Computed values

formula  symmetry  system  lab value  theory  remark  work function [eV]
TiMoN(110) surface  I4$_1$md, tetragonal  thickness t = 7.4 Å  -  LDA  -  3.80
WMoSi$_4$(010) surface  Cmmm, orthorhombic  thickness t = 11.8 Å  -  PBEsol  -  4.45
rock salt titanium nitride(001) surface  Fm$\bar{3}$m, cubic  thickness t = 12.6 Å  TiN (Fm-3m): work function = 3.74 eV  PBEsol  -  2.97
W$_6$C$_5$(110) surface  C2/m, monoclinic  thickness t = 4.4 Å  -  LDA  -  4.59
CdI2-type palladium ditelluride(10$\bar{1}$0) surface  -  thickness t = 17.7 Å  -  rev-vdW-DF2  -  4.95
FeNiSi$_2$(100) surface  P2$_1$, monoclinic  thickness t = 13.4 Å  -  PBE  doubtful  4.60
KFeCl3  Pnma  (001) surface, 14.2 Å film  -  LDA  -  4.24
WC-type niobium nitride(11$\bar{2}$0) surface  -  thickness t = 8.9 Å  NbN (phase not stated): work function = 3.92 eV  WC  -  4.15
WMo  -  (001) film, about 9 Å thick ({110} on the underlying cubic axes), with Ru for the outermost Mo  -  r²SCAN  -  4.75
HfVGe  -  (001) surface slab, about 7 Å thick, orientation given in the ordered crystal's axes, with lead in place of the outermost germanium  -  PBEsol  -  3.90
Sc2CO  R-3m  (10-10) surface, 3.7 Å film  -  r²SCAN  -  3.26
Ni2GeSi  Pmm2  (110) surface, 9.0 Å film  -  PBEsol  -  4.75
HfP (hafnium phosphide)  Fm$\bar{3}$m, cubic  (001) slab, thickness t = 10.5 Å  -  PBEsol  -  3.75
MoGeSi(110) surface  I4mm, tetragonal  thickness t = 6.9 Å  -  PBE  -  4.20
Mo₂ReS₅Se  -  ultrathin sheet  -  PBEsol  doubtful  4.40
In$_2$PAs(11$\bar{2}$0) surface  R$\bar{3}$m, rhombohedral  thickness t = 3.9 Å  -  PBE  -  4.61
Pt2SSe2Te  -  Ga substituting for Pt (next to 3 Se and 3 Te) in a sheet, 1 in 8  -  LDA  doubtful  5.53
C14 CaMg$_2$(10$\bar{1}$0) surface  -  thickness t = 5.4 Å  -  r²SCAN  -  2.98
Y$_2$Te$_2$Se  -  point defect Sb$_\text{Te}$ in a sheet, 1 in every 14 substituted  -  r2SCAN+D3(BJ)-ATM  -  5.69
gamma''-Ni3Nb  I4/mmm  (100) surface, 7.3 Å film  -  r²SCAN  -  4.54
IrCoAl$_2$(110) surface  Fm$\bar{3}$m, cubic  thickness t = 8.3 Å  -  RPBE  -  4.68
delta-Al$_3$Ni$_2$(0001) surface  P$\bar{3}$m1, trigonal  thickness t = 14.7 Å  -  PBE+D2  -  4.32
NbSiC$_2$(11$\bar{2}$0) surface  P3m1, trigonal  thickness t = 4.8 Å  -  PBE  -  4.17
Pd$_2$Pt$_4$Ge$_3$(010) surface  Amm2, orthorhombic  thickness t = 5.8 Å  -  PBE  -  4.72
HfNbS$_4$  P2/m, monoclinic  two-dimensional structure, 1 ML  -  RPBE  -  5.37
RuCuAl$_2$(110) surface  Cmme, orthorhombic  thickness t = 4.3 Å  -  PBEsol  -  4.72
Ni2MnGa  I4/mmm  (100) surface, 5.6 Å film  -  PBEsol  -  4.53
PtNiGe2  P21/m  (010) surface, 3.6 Å film  -  PBE  -  4.84
C  R-3m  sheet, 2 layers  C (graphene, P63/mmc): work function = 4.34 eV (monolayer, film)  LAK  doubtful  4.24
K$_2$PbSiTe$_4$(010) surface  C2/m, monoclinic  thickness t = 10.5 Å  -  WC  -  3.75
Ru$_3$RhCo$_2$Al$_6$(100) surface  P2/m, monoclinic  thickness t = 6.2 Å  -  PBEsol  -  4.83
Mo$_2$N (dimolybdenum nitride)  R$\bar{3}$m, rhombohedral  (10$\bar{1}$1) slab, thickness t = 12.2 Å  Mo2N (phase not stated): work function = 5.33 eV  PBE  -  3.92